DFT results

## Tl2AsF5 in I4mm
r2SCAN meta-GGA results
cell volume per atom: 19 Å³/atom

## aluminum hafnium nitride (Al2HfN2) in C2/m
BEEF-vdW results
cell volume per atom: 12 Å³/atom

## Co-Al compound CoAl3 in P4/mmm
BEEF-vdW results
cell volume per atom: 14 Å³/atom

## rock salt tantalum carbide in Fm-3m, -0.8% biaxial strain in the (110) plane
rev-vdW-DF2 results
cell volume per atom: 11 Å³/atom
experiment: unstrained TaC (Fm-3m): volume 11.04 Å³/atom (diffraction)

## rock salt calcium oxide
PBEsol+D3(BJ) results
cell volume per atom: 13 Å³/atom
experiment: volume 13.91 Å³/atom (diffraction)

## Eu-Sc-Zn compound EuScZn4 in Pmmm
SOGGA11 results
cell volume per atom: 21 Å³/atom

## zirconium titanium ruthenium nitride (ZrTiRu2N4) in Pmmm
SevenNet-l3i5 (machine-learned potential) results
cell volume per atom: 11 Å³/atom

## ordered CdS0.6Te0.4 in I-4m2, -0.75% uniaxial strain along [001]
optB88-vdW results
cell volume per atom: 30 Å³/atom